formula, space group, system, method, volume [Å³ per atom], experimental value
Al2NP, No. 156, at 5 GPa, PBE+D3, 14, -
Gd6Fe7Pt16, Fm-3m, -, PBE+U, 17, -
Sr2InVO6, Fm-3m, -, MACE-MPA-0 (machine-learned potential), 13, -
Ni4Sc3Ge4, No. 71, -, GGA-PBE, 15, -
B20 NiSi, No. 198, -, PET-MAD-S 1.6 (machine-learned potential), 11, NiSi (Pnma): volume = 12.10 Å³/atom (diffraction)
NiTaSi, No. 216, -, DFT-LDA, 14, -
SnK2Te3, No. 64, under biaxial strain of -0.75% in the (010) plane, PBE+D3, 36, "unstrained SnK2Te3 (Cmce): volume = 36.01 Å³/atom (170 K, diffraction)"
HfZr2NbSi4, Pmmm, -, GGA-PBEsol, 17, -
TiVO4, I-4m2, +2.4% uniaxial strain along [001], PET-OMat-S (machine-learned potential), 12, -
Cd2SeTe, No. 160, -, bond-order (force field), 31, -
In4NPSb2, No. 160, -, GGA-PBEsol, 27, -
SnSi5Ge6, No. 156, under biaxial strain of -1.5% in the (0001) plane, SevenNet-l3i5 (machine-learned potential), 23, -
PtTiSi2, No. 6, +2% [100] uniaxial strain, GGA-PBEsol, 15, -
SnWS4, No. 187, -, r²SCAN+D3(BJ), 20, -
SnRbCsI6, No. 216, -, PET-OMAD-S+D3(BJ) (machine-learned potential), 39, -
Mo3WSe8, No. 25, -, r²SCAN+rVV10, 21, -
SnZrS2Se2, No. 8, under biaxial strain of -2.4% in the (100) plane, r²SCAN+D3(BJ), 24, -
La2KRbTe4, No. 12, +1.5% [001] uniaxial strain, MACE-MPA-0 (machine-learned potential), 41, -
2H-TaS2, P63/mmc, at 3 GPa, PBE+D3(BJ), 18, TaS2 (P63/mmc) at ambient pressure: volume = 19.18 Å³/atom (diffraction)
Zn2SSe, P-4m2, +2% biaxial strain in the (001) plane, GGA-PBEsol, 21, -
AlMoTiC, No. 164, at 6 GPa, PET-OMat-S (machine-learned potential), 13, -
PdPtSi2, No. 26, +2% [001] uniaxial strain, GGA-PBEsol, 15, -
Co2La2O3Se2, No. 139, FM state, GGA-PBEsol, 16, Co2La2O3Se2 (I4/mmm): volume = 16.95 Å³/atom (diffraction)
MoW4, No. 139, -, EAM (force field), 16, -